{"compound": "antiperovskite Na3OCl", "method": "PBE", "cell volume per atom [Å³/atom]": 18.7, "measured": "volume 18.18 Å³/atom (diffraction)"}